{"compound": "ruthenium monoboride (RuB)", "space_group": "Immm", "method": "r²SCAN", "lattice constant a [Å]": 2.915, "lattice constant b [Å]": 4.935, "lattice constant c [Å]": 5.702, "density [g/cm³]": 9.061, "mean distance to the nearest neighbour [Å]": 1.967}
{"compound": "CrPd2Ag", "space_group": "P4/mmm", "system": "at 16 GPa", "method": "GGA-PBEsol", "lattice constant a [Å]": 3.865, "lattice constant c [Å]": 3.656, "density [g/cm³]": 11.33, "mean distance to the nearest neighbour [Å]": 2.660, "shortest distance from Pd to its first shell of neighbours [Å]": 2.660, "longest distance from Pd to its first shell of neighbours [Å]": 2.733}
{"compound": "RuAuF6", "space_group": "R-3m", "method": "r²SCAN", "lattice constant a [Å]": 7.146, "lattice constant c [Å]": 7.184, "density [g/cm³]": 6.460, "mean distance to the nearest neighbour [Å]": 1.967}
{"compound": "VPt3Se6Te2", "space_group": "P3m1", "system": "+1% uniaxial strain along [11-20]", "method": "r2SCAN+D3(BJ)", "lattice constant a [Å]": 3.773, "lattice constant c [Å]": 21.02, "density [g/cm³]": 8.679, "mean distance to the nearest neighbour [Å]": 2.560, "shortest distance from Te to its first shell of neighbours [Å]": 2.645, "longest distance from Te to its first shell of neighbours [Å]": 2.653}
{"compound": "C11H7N", "space_group": "P21", "system": "at 6 GPa", "method": "HSE06+D3", "lattice constant a [Å]": 3.472, "lattice constant b [Å]": 12.74, "lattice constant c [Å]": 6.898, "density [g/cm³]": 1.686, "mean distance to the nearest neighbour [Å]": 1.135, "shortest distance from N to its first shell of neighbours [Å]": 1.155}
{"compound": "C6H14AgN4O12", "space_group": "P-1", "system": "-1% biaxial strain in the (001) plane", "method": "r2SCAN+D3(BJ)", "lattice constant a [Å]": 5.178, "lattice constant b [Å]": 6.682, "lattice constant c [Å]": 10.40, "density [g/cm³]": 2.215, "mean distance to the nearest neighbour [Å]": 1.119, "shortest distance from Ag to its first shell of neighbours [Å]": 2.160}
{"compound": "B-ditantalum pentoxide", "system": "+1% biaxial strain in the (001) plane", "method": "HSE06", "lattice constant a [Å]": 12.95, "lattice constant b [Å]": 4.922, "lattice constant c [Å]": 5.498, "density [g/cm³]": 8.616, "mean distance to the nearest neighbour [Å]": 1.895, "shortest distance from O to its first shell of neighbours [Å]": 1.837, "experiment": "Ta2O5 (C2/c): a = 12.785, b = 4.854, c = 5.528 Å (X-ray powder diffraction, on the paper's own axes); unstrained Ta2O5 (rhombic): density = 8.2 g/cm³"}
{"compound": "IrNiSi", "space_group": "P4/nmm", "method": "r²SCAN", "lattice constant a [Å]": 3.512, "lattice constant c [Å]": 5.980, "density [g/cm³]": 12.56, "mean distance to the nearest neighbour [Å]": 2.330, "shortest distance from Ni to its first shell of neighbours [Å]": 2.322, "longest distance from Ni to its first shell of neighbours [Å]": 2.748}
{"compound": "BaPbHfNbO6", "space_group": "P4/nmm", "method": "r²SCAN", "lattice constant a [Å]": 5.812, "lattice constant c [Å]": 8.221, "density [g/cm³]": 8.513, "mean distance to the nearest neighbour [Å]": 2.206}
{"compound": "Ga7AlTe3Se5", "space_group": "P3m1", "system": "at 8 GPa", "method": "HSE06+D3", "lattice constant a [Å]": 3.723, "lattice constant c [Å]": 30.25, "density [g/cm³]": 5.913, "mean distance to the nearest neighbour [Å]": 2.424, "shortest distance from Se to its first shell of neighbours [Å]": 2.407, "longest distance from Se to its first shell of neighbours [Å]": 2.431}
{"compound": "Pb10SSeTe8", "space_group": "C2/m", "method": "GGA-PBEsol", "lattice constant a [Å]": 31.94, "lattice constant b [Å]": 4.496, "lattice constant c [Å]": 9.005, "density [g/cm³]": 8.310, "mean distance to the nearest neighbour [Å]": 3.114, "β of the conventional cell [°]": 98.11}
{"compound": "Au4In2Sn", "space_group": "R-3m", "method": "GGA-PBEsol", "lattice constant a [Å]": 3.528, "lattice constant c [Å]": 40.76, "density [g/cm³]": 12.88, "mean distance to the nearest neighbour [Å]": 2.805}
{"compound": "SnSi5Ge6", "space_group": "P3m1", "method": "r²SCAN", "lattice constant a [Å]": 3.971, "lattice constant c [Å]": 19.76, "density [g/cm³]": 4.277, "mean distance to the nearest neighbour [Å]": 2.424}
{"compound": "Sr4CrFeO6", "space_group": "C2/m", "method": "r²SCAN", "lattice constant a [Å]": 5.274, "lattice constant b [Å]": 12.96, "lattice constant c [Å]": 5.273, "density [g/cm³]": 5.133, "mean distance to the nearest neighbour [Å]": 2.163, "β of the conventional cell [°]": 95.65}
{"compound": "IrGe4", "space_group": "P3121", "method": "r²SCAN", "lattice constant a [Å]": 6.235, "lattice constant c [Å]": 7.802, "density [g/cm³]": 9.156, "mean distance to the nearest neighbour [Å]": 2.551, "shortest distance from Ge to its first shell of neighbours [Å]": 2.532, "longest distance from Ge to its first shell of neighbours [Å]": 3.135, "experiment": "a = 6.215, c = 7.784 Å (hexagonal)"}
{"compound": "germanium(II) sulfide (GeS)", "space_group": "Imm2", "method": "rev-vdW-DF2", "lattice constant a [Å]": 3.745, "lattice constant b [Å]": 11.75, "lattice constant c [Å]": 4.122, "density [g/cm³]": 3.833, "mean distance to the nearest neighbour [Å]": 2.420, "experiment": "GeS (amorphous): density = 3.31 g/cm³ (freshly precipitated powder)"}